DFT results

Q: What does r2SCAN+D3(BJ) give for orthorhombic Sb2Se3 (Pnma) (-3% biaxial strain in the (010) plane, other dimensions held)?
A: The lowest zone-center optical phonon frequency (negative if imaginary) is 22.28 1/cm.

In experiments on H3BOF4 (P-1), the volume is 9.84 Å³/atom (diffraction).
Q: What does rVV10 give for H3BOF4 (P-1) (remark: doubtful: two programs disagree under rVV10)?
A: The mean atomic volume is 9.1 Å^3/atom.

Task: estimate the SevenNet-l3i5 (machine-learned potential) result for rhombohedral RuSc₂PbO₆ (R3, No. 146) (-1% biaxial strain in the (0001) plane).
Answer: mean atomic volume 12.9 Å^3/atom

Task: estimate the rVV10 result for orthorhombic I₄Br₃F (Imm2, No. 44).
Answer: arithmetic mean of the Voigt and Reuss shear moduli 6.24 GPa, Hill Young's modulus EH 16.28 GPa, highest Γ-point phonon frequency of the simulation cell 272.9 1/cm, ΔE_mix vs. Cmcm IBr and Cmcm IF -2.343 meV atom⁻¹ and Hill-averaged Poisson ratio 0.305

Task: estimate the optPBE-vdW result for rhombohedral Bi₂CuRuO₆ (R3, No. 146) (remark: not the ground state).
Answer: theoretical band-gap energy 0.00 eV

Q: What does PBEsol give for B2AsP (P3m1) (2 + 2 superlattice)?
A: The mean κ_lat (T = 300 K) is 319.0 W/m-K, the 300 K lattice thermal conductivity (LTC) transverse to the c axis is 408.4 W/m-K, the c-axis lattice thermal conductivity at 300 K is 140.3 W/m-K and the orientation-averaged phonon thermal conductivity at 300 K for isotopically pure material is 342.3 W/m-K.

Task: estimate the HSE06 result for orthorhombic CuLuOS (Cmme, No. 67).
Answer: theoretical band-gap energy 2.00 eV

Q: What does BLYP give for cubic WTa₃ (Pm3̄n, No. 223)?
A: The mean atomic volume is 18.5 Å^3/atom.

Q: What does vdW-DF3-opt2 give for orthorhombic IrNiRu₂Sr₂As₄ (C222, No. 21) (-3.6% biaxial strain in the (010) plane)?
A: The mean atomic volume is 19.1 Å^3/atom.

Task: estimate the HISS result for tetragonal HfTa₂C₂Si (I4mm, No. 107).
Answer: DOS within ~0.2 eV of EF 0.203 states/eV per atom

Task: estimate the PBEsol result for tetragonal GaAuSe₂ (I4̄2d, No. 122).
Answer: E_f -0.29 eV/atom

Task: estimate the LDA result for triclinic AsSBr (P1̄, No. 2) (remark: doubtful: the cell is unstable against strain in DFT).
Answer: bulk modulus 35 GPa

Task: estimate the r²SCAN result for Ag3AlIn2Te6 (C2).
Answer: mean atomic volume 32.9 Å^3/atom

In the lab, CuGaS2 (I-42d) shows a band gap of 2.5 eV (chalcopyrite, 298 K).
Task: estimate the HSE06 result for chalcopyrite copper gallium sulfide.
Answer: theoretical minimum direct energy gap 2.147 eV

Task: estimate the BEEF-vdW result for monoclinic V₂CAsP (P2/m, No. 10).
Answer: mean atomic volume 12.6 Å^3/atom

Q: What does DD-r2SCANH give for tetragonal Li₂RbF₃ (I4/mmm, No. 139)?
A: The theoretical band-gap energy is 13.21 eV.

Q: What does SCAN give for tetragonal Al₂CuAgTe₄ (I4̄2m, No. 121)?
A: The E_f is -0.36 eV/atom.

Q: What does MACE-MPA-0 (machine-learned potential) give for tetragonal Al₂Pd₂VTa (P4̄m2, No. 115)?
A: The bulk modulus is 115 GPa.

Experimentally, In2O3 (R-3c) has a highest zone-centre phonon of 590 cm⁻¹ (the highest Raman-active mode, of Eg symmetry, at room temperature, by Raman scattering, on a powder).
Task: estimate the PBEsol result for rh-indium(III) oxide (remark: without LO-TO splitting).
Answer: highest optical phonon frequency at Γ 589 1/cm

Task: estimate the MN15 result for orthorhombic GaInPAs (Pmm2, No. 25) (-3.6% uniaxial strain along [001], other dimensions held).
Answer: theoretical minimum direct energy gap 2.668 eV

Q: What does r²SCAN give for orthorhombic ZnNiRhCa₂ (Imm2, No. 44) (at 6 GPa)?
A: The distance from calcium to the furthest atom in its first coordination sphere is 3.439 Å and the volumetric strain is -6.861 %.

Task: estimate the LAK result for trigonal Cd₃MgSeTe₃ (P3m1, No. 156).
Answer: E_f -0.75 eV/atom

Q: What does r2SCAN+D3(BJ) give for AlTe (C2/m)?
A: The highest Γ-point phonon frequency of the simulation cell is 443.3 1/cm.

Task: estimate the r2SCAN+D3(BJ) result for tetragonal Ti₂GeAsTe₂ (P4̄m2, No. 115) (on the lattice of Ti2SiAsTe2).
Answer: DOS within ~0.2 eV of EF 0.343 states/eV per atom